First-principles data

CeCoGe3 in Fmm2 by SevenNet-l3i5 (machine-learned potential) → volume 18 Å^3/atom; vs measured: CeCoGe3 (I4mm): volume 18.34 Å³/atom (diffraction)
CsRb2Au3P2 in R-3m by LDA → electron band mass 0.21 m₀
tetragonal cesium strontium chloride by PET-OMAD-S (machine-learned potential) → volume 34 Å^3/atom
SrMg2AsSb in P3m1 by PBEsol on HSE06 bands + SOC → orientation-averaged electron mobility at 300 K 85.15 cm²/Vs, basal-plane component of the electron mobility tensor at 300 K 113.6 cm²/Vs, mobility of electrons parallel to the c axis at T = 300 K 28.25 cm²/Vs, hole mobility at 300 K averaged over x, y and z 137.7 cm²/Vs, hole mobility perpendicular to the c axis at 300 K 175.5 cm²/Vs, hole mobility along the c axis at 300 K 61.92 cm²/Vs
BaMg3Te4 in Pm-3m by SCAN+rVV10 → volume 32 Å^3/atom
Sc2AlGaN4 in R3m by r2SCAN+D3(BJ) → min. optical phonon freq. at Γ (imag. as negative) 121.5 cm^-1, direction-averaged optical dielectric constant 7.836, mean long-wavelength refractive index 2.799
Mg2ZnSTe2 in Imm2 by MS2 → formation energy -0.9 eV per atom
ScInGaAl3P6 in P3 by r2SCAN+D3(BJ)-ATM → reciprocal of the direction-averaged inverse hole effective mass 0.801 m₀, maximum phonon frequency at Γ (simulation cell) 415.9 cm^-1, mixing energy relative to In2GaAl3P6 and Sc2GaAl3P6 in the P31m structure 2.108 meV per atom
Ba2Sb2O2Te3 in C2/m by LDA (remark: doubtful: it includes the strain energy of another functional's geometry) → formation energy -1.5 eV per atom
Nb6NiAu in Pm-3 by r²SCAN → volume 17 Å^3/atom
ThCr2Si2-type GdIr2Si2 by mBEEF → density of electronic states g(E) within roughly 0.4 eV on either side of the Fermi level 0.308 states/eV per atom, maximum local spin moment 6.914 μB
Ni3AgAu2In6 in R-3, +3% (0001) biaxial strain by PBEsol → volume 20 Å^3/atom
Ta8Al in I4/mmm, -1% (001) biaxial strain by EAM (force field) → volume 18 Å^3/atom
Sr2InSbO6 in C2/m by r²SCAN → electron band mass 0.34 m₀
Au5Ag in Cmmm, ε = +1% along [010], all other strain components zero by EAM (force field) → elastic strain energy 0.922 meV per atom, uniaxial normal stress (compression negative) 1.725 GPa
Cr3Ge in Pm-3n, -3% biaxial strain in the (001) plane, other dimensions held by r²SCAN → density of electronic states g(E) within roughly 0.2 eV on either side of the Fermi level 0.678 states/eV per atom, elastic strain energy 44.39 meV per atom, mean in-plane stress σ∥ (positive = tensile) -21.81 GPa